Computed values

When NbV2Mn4Ga (space group I4/mmm) is calculated with DFT (r2SCAN), the largest local moment is 2.78 Bohr magnetons, the magnetic polarization J is 0.44 T and the abs((N_↑ − N_↓)/(N_↑ + N_↓)) at E_F is 67 %.

We ran DFT (r2SCAN) on Ba3Cu2Ga (space group Cmcm) (remark: the magnetic order is undecided) and found that its largest local moment is 0.05 Bohr magnetons, its magnetic polarization J is 0.01 T and its abs((N_↑ − N_↓)/(N_↑ + N_↓)) at E_F is 6 %.

Measurements on Fe2MnSi (Fm-3m) find a saturation moment per atom of 0.575 μB (saturation magnetization). When full-Heusler Fe2MnSi is calculated with DFT (r2SCAN), the largest local moment is 2.76 Bohr magnetons, the magnetic polarization J is 0.00 T, the abs((N_↑ − N_↓)/(N_↑ + N_↓)) at E_F is 0.00 % and the energy change from FM to the most stable non-FM ordering is -50 meV per magnetic atom.

When Cr2RuSb6 (space group Pbca) is calculated with r²SCAN+rVV10, the largest local moment is 3.27 Bohr magnetons, the magnetic polarization J is 0.35 T, the abs((N_↑ − N_↓)/(N_↑ + N_↓)) at E_F is 13 % and the energy change from FM to the most stable non-FM ordering is 6 meV per magnetic atom.

When W4Fe2Ge (space group I4/mmm) is calculated with DFT (r2SCAN) (remark: the magnetic order is undecided), the largest local moment is 2.84 Bohr magnetons, the magnetic polarization J is 0.61 T and the abs((N_↑ − N_↓)/(N_↑ + N_↓)) at E_F is 17 %.

When Cu3SiO5 (space group P21/m) is calculated with DFT (r2SCAN) (remark: the magnetic order is undecided), the largest local moment is 0.64 Bohr magnetons, the magnetic polarization J is 0.00 T and the energy change from FM to the most stable non-FM ordering is -26 meV per magnetic atom.

We ran DFT (r2SCAN) on Nb2MnB2 (space group P4/mbm) and found that its largest local moment is 2.30 Bohr magnetons, its magnetic polarization J is 0.00 T, its abs((N_↑ − N_↓)/(N_↑ + N_↓)) at E_F is 0.00 % and its energy change from FM to the most stable non-FM ordering is -14 meV per magnetic atom.

When NiCoFeO2(BO3) (space group Pbam) is calculated with r²SCAN+U (remark: the magnetic order is undecided), the largest local moment is 3.97 Bohr magnetons, the magnetic polarization J is 0.41 T and the energy change from FM to the most stable non-FM ordering is -41 meV per magnetic atom.

We ran r²SCAN+U+rVV10 on MgCr(CO3)2 (space group P21/c) and found that its largest local moment is 3.13 Bohr magnetons, its magnetic polarization J is 0.00 T and its energy change from FM to the most stable non-FM ordering is -8 meV per magnetic atom.

When Ba2Pb2NiFe2O8 (space group I4/mmm) is calculated with r²SCAN+U+rVV10, the largest local moment is 3.59 Bohr magnetons, the magnetic polarization J is 0.00 T, the abs((N_↑ − N_↓)/(N_↑ + N_↓)) at E_F is 0.00 % and the energy change from FM to the most stable non-FM ordering is -74 meV per magnetic atom.

We ran DFT (r2SCAN) on FeN (space group F-43m) and found that its largest local moment is 3.18 Bohr magnetons, its magnetic polarization J is 0.00 T and its energy change from FM to the most stable non-FM ordering is -261 meV per magnetic atom.

When Sn2IrO6 (space group Pmn2_1) is calculated with r²SCAN+rVV10 (remark: the magnetic order is undecided), the largest local moment is 0.29 Bohr magnetons, the magnetic polarization J is 0.07 T, the abs((N_↑ − N_↓)/(N_↑ + N_↓)) at E_F is 38 % and the energy change from FM to the most stable non-FM ordering is 0.0 meV per magnetic atom.